{"compound": "C12H32N2O9", "space_group": "C2", "method": "rVV10", "remark": "doubtful", "lattice constant c [angstrom]": 11.74, "lab value": "a = 10.073, b = 7.394, c = 12.194 Å (120 K, X-ray diffraction, on the paper's own axes)"}
{"compound": "RhAu3Cu4", "space_group": "I4/mmm", "method": "DFT-PBEsol", "lattice constant c [angstrom]": 13.75, "mass density [g/cm^3]": 14.32, "mean nearest-neighbour (NN) spacing [angstrom]": 2.618}
{"compound": "FePdS2", "space_group": "P-6m2", "method": "DFT-PBEsol", "remark": "doubtful", "lattice constant c [angstrom]": 7.269, "shortest S nearest-neighbour distance [angstrom]": 2.235}
{"compound": "Fe2PtAl3", "space_group": "P4/mmm", "system": "+2% uniaxial strain along [100]", "method": "DFT-r2SCAN", "lattice constant c [angstrom]": 8.677, "mass density [g/cm^3]": 8.677, "mean nearest-neighbour (NN) spacing [angstrom]": 2.482, "shortest Al nearest-neighbour distance [angstrom]": 2.438, "longest Al–neighbour distance in the first coordination sphere [angstrom]": 2.971}
{"compound": "CO2", "space_group": "P42/mnm", "system": "started as P42/mnm", "method": "HSE06+D3", "lattice constant c [angstrom]": 4.818, "mass density [g/cm^3]": 1.613, "mean nearest-neighbour (NN) spacing [angstrom]": 1.162, "minimum nearest-neighbour distance for C [angstrom]": 1.162, "lab value": "CO2 (cubic, Pa-3): density = 1.56 g/cm³ (194 K)"}
{"compound": "PtIr2Si2", "space_group": "P-3m1", "method": "DFT-PBEsol", "remark": "doubtful", "lattice constant c [angstrom]": 5.198}
{"compound": "AgCu5P", "space_group": "P4/mmm", "system": "+2.4% biaxial strain in the (100) plane", "method": "DFT-r2SCAN", "lattice constant c [angstrom]": 6.361, "mass density [g/cm^3]": 8.044, "mean nearest-neighbour (NN) spacing [angstrom]": 2.420, "shortest Ag nearest-neighbour distance [angstrom]": 2.665, "longest Ag–neighbour distance in the first coordination sphere [angstrom]": 2.724, "strain perpendicular to the (100) plane [%]": -2.907}
{"compound": "CS2", "space_group": "Cmce", "system": "-0.8% biaxial strain in the (001) plane", "method": "HSE06+D3", "remark": "doubtful: two programs disagree under rVV10", "lattice constant c [angstrom]": 9.704, "lab value": "CS2 (Cmce): a = 6.344, b = 5.524, c = 8.997 Å (single crystal, 143 K, single-crystal X-ray diffraction, on the paper's own axes)"}
{"compound": "KTlInTiCl6", "space_group": "R3", "system": "-1% biaxial strain in the (11-20) plane", "method": "DFT-HSE06", "lattice constant c [angstrom]": 17.31, "mass density [g/cm^3]": 3.350, "mean nearest-neighbour (NN) spacing [angstrom]": 2.655, "shortest K nearest-neighbour distance [angstrom]": 3.183, "longest K–neighbour distance in the first coordination sphere [angstrom]": 3.306, "strain perpendicular to the (11-20) plane [%]": 1.010}
{"compound": "Ti2AlC MAX phase", "space_group": "P63/mmc", "system": "+4.5% biaxial strain in the (10-10) plane", "method": "DFT-r2SCAN", "lattice constant c [angstrom]": 14.33, "mass density [g/cm^3]": 3.753, "mean nearest-neighbour (NN) spacing [angstrom]": 2.320, "shortest C nearest-neighbour distance [angstrom]": 2.091, "longest C–neighbour distance in the first coordination sphere [angstrom]": 2.152, "strain perpendicular to the (10-10) plane [%]": -1.523, "lab value": "unstrained Ti2AlC (211 MAX phase, P63/mmc): density = 4.1 g/cm³; unstrained Ti2AlC (H phase, Cr2AlC type, P63/mmc): a = 3.06, c = 13.62 Å"}
{"compound": "stannite-type Cu2CdSnSe4", "system": "-2% uniaxial strain along [100]", "method": "DFT-r2SCAN", "lattice constant c [angstrom]": 11.56, "mass density [g/cm^3]": 5.713, "mean nearest-neighbour (NN) spacing [angstrom]": 2.469, "shortest Cu nearest-neighbour distance [angstrom]": 2.418, "longest Cu–neighbour distance in the first coordination sphere [angstrom]": 2.419, "average strain perpendicular to the loading direction [%]": 0.818, "lab value": "unstrained Cu2CdSnSe4 (stannite, I-42m): a = 5.814, c = 11.47 Å (300 K), density = 5.77 g/cm³ (298 K)"}
{"compound": "BaPbAl4S8", "space_group": "P422", "system": "-1.5% biaxial strain in the (100) plane", "method": "DFT-HSE06", "lattice constant c [angstrom]": 5.820, "mass density [g/cm^3]": 3.507, "mean nearest-neighbour (NN) spacing [angstrom]": 2.378, "shortest Al nearest-neighbour distance [angstrom]": 2.244, "longest Al–neighbour distance in the first coordination sphere [angstrom]": 2.259, "strain perpendicular to the (100) plane [%]": 1.082}